Computed values

orthorhombic Ba2SrZrTi2O9 (Cmmm) was studied in MACE-MPA-0 (machine-learned potential), where its cell volume per atom equals 13.6 Å^3/atom.
tetragonal HfVN2 (P4/mmm) (ferromagnetic order) was studied in LAK (remark: doubtful), where its cell volume per atom equals 10.9 Å^3/atom.
tetragonal RuPdAl2 (P4/mmm) was studied in LDA, where its cell volume per atom equals 13.3 Å^3/atom.
Within rev-vdW-DF2, monoclinic PbWSe4 (P2/m) is found to have a cell volume per atom of 24.6 Å^3/atom.
cubic CsLiTa2O6 (Fm-3m) was studied in PBEsol, where its cell volume per atom equals 13.0 Å^3/atom.
Within r2SCAN, trigonal InGa5P3As3 (P3m1) (under an applied pressure of 1.5 GPa) is found to have a cell volume per atom of 22.1 Å^3/atom.
Hg3SeTe2 (C2221) was studied in WC, where its cell volume per atom equals 33.6 Å^3/atom.
Within PBE, trigonal GaAlSb2 (P3m1) is found to have a cell volume per atom of 30.4 Å^3/atom.
Within WC, rhombohedral Si2CGe (R3m) is found to have a cell volume per atom of 15.0 Å^3/atom.
trigonal ScGaN2 (P3m1) (ε_biax = -1% in the (11-20) plane) was studied in BLYP, where its cell volume per atom equals 13.6 Å^3/atom.
Experiment gives NiO (Fm-3m) a volume of 9.08 Å³/atom (diffraction). NiO (R-3m) was studied in PBE+U, where its cell volume per atom equals 9.5 Å^3/atom.
Within PBEsol, tetragonal Ba3RhNbO7 (I4mm) (ε_biax = +2.4% in the (100) plane) is found to have a cell volume per atom of 15.2 Å^3/atom.
WNb2C3 (P-3m1) (at 5 GPa) was studied in CHGNet 0.3.0 (machine-learned potential), where its cell volume per atom equals 10.9 Å^3/atom.
orthorhombic Ga4P3Sb (Amm2) (+1% [100] uniaxial strain) was studied in PBEsol, where its cell volume per atom equals 22.6 Å^3/atom.
Within PBE, La4MgOS6 (P63mc) is found to have a cell volume per atom of 22.5 Å^3/atom.
Within PBEsol, orthorhombic Ti2ZrNbGe2Si6 (C222) (ε_biax = -1.6% in the (010) plane) is found to have a cell volume per atom of 14.6 Å^3/atom.